At the DFT (PBEsol) level, brannerite-type manganese(II) metavanadate shows a largest spin moment on one atom of 4.136 μB.
At the hybrid DFT (HSE06) level, a sheet of FeCl3 (remark: not the ground state) shows a largest spin moment on one atom of 4.100 μB.
According to revPBE, nickel monoxide (NiO) [R-3m] has a largest spin moment on one atom of 1.359 μB. When it is measured, the ordered moment is 2 μB (rhombohedral, for Ni, neutron diffraction).
At the hybrid DFT (HSE06) level, cubic strontium manganese trioxide (under an applied pressure of 4.5 GPa) shows a largest spin moment on one atom of 2.489 μB. Experiment gives SrMnO3 (Pm-3m) at ambient pressure an ordered moment of 2.6 μB (for Mn, 77 K, neutron diffraction).
At the DFT (PBE) level, sodium iron arsenide (NaFeAs) [P4/nmm] ((001)-plane biaxial strain: -3%) shows a largest spin moment on one atom of 1.626 μB, an energy relative to the unstrained cell of 10.02 meV/atom and a mean in-plane stress, positive in tension of -3.066 GPa. Measurements on unstrained NaFeAs (P4/nmm) find an ordered moment of 0.17 μB (for Fe).
At the DFT (PBE) level, a two-dimensional (2D) nanosheet of vanadium tribromide (VBr3) (biaxial in-plane strain ε = +0.5%) shows a largest spin moment on one atom of 1.827 μB.
According to WC, MnSe [R-3m] has a largest spin moment on one atom of 4.182 μB.
According to LAK, yavapaiite-type BaMoP2O8 has a largest spin moment on one atom of 1.787 μB. Measurements on BaMoP2O8 (C2/m) find an ordered moment of 1.42 μB (monoclinic yavapaiite-type, for Mo, 1.5 K, neutron powder diffraction).
At the DFT (r2SCAN) level, potassium iron nickel fluoride (K4FeNi3F12) [Cmmm] shows a largest spin moment on one atom of 3.710 μB.
At the PBE+U level, potassium niobium vanadium oxide (KNbV2O8) [R-3] shows a largest spin moment on one atom of 0.000 μB.
At the PBE+U level, intermetallic Eu2Co3Ga10 [P4/mbm] shows a largest spin moment on one atom of 6.690 μB.
At the DFT (r2SCAN) level, cesium lithium cobalt fluoride (CsLiCoF4) [P4/mmm] (under an applied pressure of 3 GPa) shows a largest spin moment on one atom of 2.506 μB.